Calculated properties

Calculations on ZnGeAsP (space group I2₁2₁2₁) with DFT (LDA) yield an E_f of -0.16 eV per atom.
Calculations on a neutral P vacancy in Ga4As3P (space group P-43m) (32-atom cell) with DFT-PBE yield an average nearest-neighbor outward relaxation at the defect site of -0.052 angstrom and a displacement d_max of the most displaced host atom of 0.459 angstrom.
Calculations on the (0001) surface of SnO₂ (tin dioxide) (space group P3₂21) (film thickness 6.3 Å) with DFT-HSE06 yield an ionization potential (IP) of 9.01 eV. When SnO2 (P42/mnm) is measured, the ionisation energy is 8.6 eV.
Calculations on a v_Bi⁰ center in KBiF₆ (potassium hexafluorobismuthate) (space group Ia3̄) (relative to the pure elements, supercell of 32 atoms) with PET-OMat-S (machine-learned potential) yield a defect formation energy of 14.54 eV.
Calculations on the (110) surface of Na₂BrF (space group P4/mmm) (film thickness 8.4 Å) with HSE06@PBE yield a calculated energy gap of 6.04 eV.
Calculations on Zr₆ScMgSi₈ (space group C2) with rVV10 yield a density of states N(E) averaged over approximately EF ± 0.4 eV of 0.420 states/eV per atom.
Calculations on a Cu_Ni center in NiFeB₂ (space group Amm2) (1 in every 6 substituted) with DFT-PBE yield a substitution energy of 1.21 eV.
With DFT-PBEsol, we obtain for Ru2GaBi (space group P21) an E_f of 0.14 eV per atom.
Calculations on Pd3Pt2NiSiGe2 (space group Pm) with DFT-r2SCAN yield a mean nearest-neighbour (NN) distance of germanium for a coordination number of 9 of 2.578 angstrom and a mean nearest-neighbour (NN) distance of silicon for a coordination number of 9 of 2.530 angstrom.
Calculations on the (101̄0) surface of Ta₂ZrC₃ (space group P3̄m1) (film thickness 5.5 Å) with DFT-PBE yield a density of states N(E) averaged over approximately EF ± 0.2 eV of 0.540 states/eV per atom.
With DFT-PBEsol, we obtain for the (112̄0) surface of ordered Mg₀.₅Zn₀.₅O (space group P3m1) (film thickness 8.2 Å) a calculated energy gap of 2.11 eV. In the lab, Mg0.5Zn0.5O (alloy) shows a band gap of 4.5 eV (film, metastable solid solution).
With DFT (LDA), we obtain for an isolated sheet of Mo₃S₄Se₂ (space group Cm) (layer number N = 1) (remark: doubtful) a conduction band minimum below the vacuum level of 3.99 eV.
Calculations on the (110) surface of PdPtCo₂ (space group Pmmm) (film thickness 4.4 Å) with DFT-PBE yield a calculated energy gap of 0.00 eV.
Calculations on the (010) surface of ordered Sb₂Se₁.₅Te₁.₅ (space group C2/m) (film thickness 6.2 Å) with PET-OMat-S (machine-learned potential) yield a surface energy of 0.36 J/m^2.
Calculations on ordered PbSe₀.₅Te₀.₅ (space group R3̄m) with DFT-PBEsol yield a calculated maximum bandgap in the neighbourhood of the Fermi energy of 0.404 eV and a calculated E_LUMO − E_HOMO of 0.404 eV. Experiment gives PbSe0.5Te0.5 (alloy, Fm-3m) a band gap of 0.3 eV (300 K, optical gap).
With PET-OMat-S (machine-learned potential), we obtain for the (110) surface of InCo (space group Pm-3m) (8.7 Å film) a surface energy of 1.02 J/m^2.